DFT results

Task: estimate the GGA-PBE result for Ba1 O6 Sr1 Zr2 [P4/mmm, no. 123].
Answer: density 5.664 g/cm³ and lattice constant a 4.194 Å

Task: estimate the GGA-PBE result for NbP [Fm-3m].
Answer: density 6.312 g/cm³, mean distance to the nearest neighbour 2.535 Å, lattice constant a 5.070 Å and mean distance from the P site to its 6 nearest neighbours 2.535 Å
Measurements on NbP (β, I41md) find a density of 6.54 g/cm³ (X-ray).

Q: What does GGA-PBEsol give for C5 Si3 [P3m1, no. 156]?
A: The density is 3.287 g/cm³, the mean distance to the nearest neighbour is 1.707 Å, the lattice constant a is 2.676 Å, the lattice constant c is 11.75 Å and the mean distance from the C site to its 4 nearest neighbours is 1.684 Å.

Task: estimate the GGA-PBE result for Cl1 H2 Lu1 [P6/mmm, no. 191].
Answer: density 5.672 g/cm³, mean distance to the nearest neighbour 2.261 Å, lattice constant a 3.737 Å, lattice constant c 5.143 Å and mean distance from the Lu site to its 6 nearest neighbours 2.158 Å

Q: What does GGA-PBEsol give for cubic germanium monotelluride?
A: The density is 6.502 g/cm³, the mean distance to the nearest neighbour is 2.946 Å, the lattice constant a is 5.892 Å and the mean distance from the Ge site to its 6 nearest neighbours is 2.946 Å.
In the lab, GeTe (Fm-3m) shows a density of 6.16 g/cm³ (cubic, 298 K) and a = 6.02 Å (cubic).

Q: What does GGA-PBEsol give for EuBi3 [P4/mmm]?
A: The density is 10.85 g/cm³ and the mean distance from the Bi site to its 12 nearest neighbours is 3.481 Å.

Q: What does GGA-PBEsol give for N8 W1 Zr7 [P-3m1, no. 164]?
A: The density is 8.137 g/cm³, the mean distance to the nearest neighbour is 2.266 Å, the lattice constant a is 6.197 Å, the lattice constant c is 5.734 Å and the mean distance from the Zr site to its 6 nearest neighbours is 2.301 Å.

Q: What does GGA-PBE give for cubic BaF2 [Fm-3m]?
A: The density is 4.705 g/cm³, the mean distance to the nearest neighbour is 2.719 Å, the lattice constant a is 6.279 Å and the mean distance from the Ba site to its 8 nearest neighbours is 2.719 Å.
As measured, BaF2 (Fm-3m) has a density of 4.893 g/cm³ (CaF2 type) and a = 6.2 Å.

Task: estimate the GGA-PBEsol result for Hf1 O8 Si1 Zr2 [Pm, no. 6].
Answer: density 6.255 g/cm³, mean distance to the nearest neighbour 1.952 Å, lattice constant a 4.663 Å, lattice constant b 3.130 Å, lattice constant c 9.408 Å and β of the conventional cell 91.44 °

Q: What does GGA-PBEsol give for SrO2 (strontium peroxide) [I4/mmm, no. 139]?
A: The density is 4.825 g/cm³, the mean distance to the nearest neighbour is 1.850 Å, the lattice constant a is 3.523 Å, the lattice constant c is 6.633 Å and the mean distance from the Sr site to its 10 nearest neighbours is 2.594 Å.
When it is measured, the density is 4.78 g/cm³ and a = 5.03 Å (CaC2 type, larger face-centred tetragonal cell).

Task: estimate the GGA-PBE result for cubic spinel In2ZnO4.
Answer: density 6.425 g/cm³, mean distance to the nearest neighbour 2.100 Å, lattice constant a 9.054 Å and mean distance from the In site to its 6 nearest neighbours 2.209 Å

Task: estimate the GGA-PBEsol result for Ga12P6BiSb4As [Cm].
Answer: density 5.195 g/cm³, mean distance to the nearest neighbour 2.424 Å, lattice constant a 13.55 Å, lattice constant b 12.20 Å, lattice constant c 7.042 Å and β of the conventional cell 100.0 °

Task: estimate the PBE+D3(BJ) result for Hf1 O4 W1 [P-6m2, no. 187].
Answer: density 9.526 g/cm³, mean distance to the nearest neighbour 2.087 Å, lattice constant a 2.962 Å, lattice constant c 9.781 Å and mean distance from the Hf site to its 6 nearest neighbours 2.082 Å

Q: What does GGA-PBE give for orthorhombic SZO [Pnma, no. 62]?
A: The density is 5.317 g/cm³, the mean distance to the nearest neighbour is 2.199 Å, the lattice constant a is 5.882 Å, the lattice constant b is 8.264 Å, the lattice constant c is 5.830 Å and the shortest distance from Zr to another atom is 2.114 Å.
Measurements on it find a density of 5.48 g/cm³ and a = 4.088 Å (on the paper's own axes).

Task: estimate the GGA-PBE result for Co3 Fe1 [P-6m2, no. 187].
Answer: density 8.725 g/cm³, mean distance to the nearest neighbour 2.475 Å, lattice constant a 2.496 Å, lattice constant c 8.206 Å and mean distance from the Fe site to its 12 nearest neighbours 2.521 Å

Task: estimate the GGA-PBEsol result for Heusler Co2MnSi [Fm-3m, no. 225].
Answer: density 7.764 g/cm³, mean distance to the nearest neighbour 2.407 Å, lattice constant a 5.560 Å and mean distance from the Si site to its 8 nearest neighbours 2.407 Å
When it is measured, a = 5.65 Å (polycrystal, X-ray diffraction).

Q: What does r²SCAN give for Hf1 N1 Ta1 [Pm, no. 6]?
A: The density is 14.62 g/cm³, the mean distance to the nearest neighbour is 2.182 Å, the lattice constant a is 5.558 Å, the lattice constant b is 3.074 Å, the lattice constant c is 9.930 Å and the β of the conventional cell is 90.20 °.

Q: What does GGA-PBE give for Ba3TaPb2O9 [P4/mmm]?
A: The density is 7.892 g/cm³, the mean distance to the nearest neighbour is 2.267 Å, the lattice constant a is 4.272 Å, the lattice constant c is 13.27 Å and the mean distance from the Pb site to its 6 nearest neighbours is 2.212 Å.

Q: What does GGA-PBEsol give for antiperovskite Ca3PbO?
A: The density is 5.161 g/cm³, the mean distance to the nearest neighbour is 2.598 Å, the lattice constant a is 4.799 Å and the mean distance from the Ca site to its 2 nearest neighbours is 2.399 Å.
Experiment gives it a = 4.85 Å (single crystal, 295 K, single-crystal X-ray diffraction).

Q: What does rev-vdW-DF2 give for Cu2ClI [Amm2]?
A: The density is 5.810 g/cm³, the mean distance to the nearest neighbour is 2.508 Å, the lattice constant a is 3.875 Å, the lattice constant b is 3.930 Å, the lattice constant c is 10.86 Å and the mean distance from the Cu site to its first shell of neighbours is 2.876 Å.

Q: What does r²SCAN give for LaTaO4 (lanthanum tantalate) [P-4m2, no. 115]?
A: The density is 8.471 g/cm³, the mean distance to the nearest neighbour is 2.159 Å, the lattice constant a is 3.616 Å, the lattice constant c is 5.756 Å and the mean distance from the La site to its 4 nearest neighbours is 2.290 Å.

Task: estimate the DFT-LDA result for Ga3 Te1 [Fm-3m, no. 225].
Answer: density 6.741 g/cm³, mean distance to the nearest neighbour 2.998 Å, lattice constant a 6.923 Å and mean distance from the Ga site to its 8 nearest neighbours 2.998 Å

Task: estimate the GGA-PBEsol result for Bi2 Hf3 S3 [P-62m, no. 189].
Answer: density 9.357 g/cm³, mean distance to the nearest neighbour 2.614 Å, lattice constant a 7.252 Å, lattice constant c 4.090 Å and mean distance from the Bi site to its 6 nearest neighbours 3.040 Å

Q: What does GGA-PBEsol give for Ba3 Mn2 O9 Rh1 [R3m, no. 160]?
A: The density is 6.593 g/cm³, the mean distance to the nearest neighbour is 2.095 Å, the lattice constant a is 5.615 Å, the lattice constant c is 21.27 Å and the mean distance from the Rh site to its 6 nearest neighbours is 1.987 Å.

Task: estimate the GGA-PBE result for rocksalt calcium sulphide ((001)-plane biaxial strain: +0.75%).
Answer: density 2.546 g/cm³, mean distance to the nearest neighbour 2.846 Å, shortest distance from Ca to its first shell of neighbours 2.846 Å, longest distance from Ca to its first shell of neighbours 2.875 Å and strain normal to the (001) plane -0.281 %
In experiments on unstrained CaS (oldhamite, Fm-3m), the density is 2.602 g/cm³ (X-ray).

Q: What does GGA-PBEsol give for Co1 In1 Ni1 [P3m1, no. 156]?
A: The density is 9.181 g/cm³, the mean distance to the nearest neighbour is 2.494 Å, the lattice constant a is 2.839 Å, the lattice constant c is 6.023 Å and the mean distance from the In site to its 12 nearest neighbours is 2.765 Å.

Task: estimate the GGA-PBEsol result for O6 Pb2 Ti1 [C222, no. 21].
Answer: density 4.349 g/cm³, mean distance to the nearest neighbour 1.911 Å, lattice constant a 6.193 Å, lattice constant b 10.42 Å, lattice constant c 6.608 Å and mean distance from the Pb site to its 4 nearest neighbours 2.050 Å

Task: estimate the GGA-PBEsol result for S2 Tl1 Y1 [R-3m, no. 166].
Answer: density 5.926 g/cm³, mean distance to the nearest neighbour 2.839 Å, lattice constant a 3.961 Å, lattice constant c 22.11 Å and mean distance from the Y site to its 6 nearest neighbours 2.728 Å
Experimentally, S2 Tl1 Y1 (R-3m) has a = 4.04, c = 22.47 Å (alpha-NaFeO2 type).

Task: estimate the r²SCAN result for F6 I1 K2 Pb1 [Fm-3m, no. 225].
Answer: density 3.607 g/cm³, mean distance to the nearest neighbour 2.457 Å, lattice constant a 9.896 Å and mean distance from the I site to its 6 nearest neighbours 2.851 Å

Task: estimate the GGA-PBEsol result for Al2 As3 N1 Sc2 [I4/mmm, no. 139].
Answer: density 4.615 g/cm³, mean distance to the nearest neighbour 2.320 Å, lattice constant a 5.050 Å, lattice constant c 10.80 Å and mean distance from the Al site to its first shell of neighbours 1.893 Å

Task: estimate the GGA-PBEsol result for Ag1 Au1 Cl2 [R-3m, no. 166].
Answer: density 7.770 g/cm³, mean distance to the nearest neighbour 2.723 Å, lattice constant a 3.990 Å, lattice constant c 17.47 Å and mean distance from the Au site to its 6 nearest neighbours 2.721 Å

Task: estimate the GGA-PBE result for Bi1 Ga1 O3 [C2/m, no. 12].
Answer: density 7.838 g/cm³, mean distance to the nearest neighbour 2.052 Å, lattice constant a 12.40 Å, lattice constant b 3.239 Å, lattice constant c 7.172 Å and β of the conventional cell 105.9 °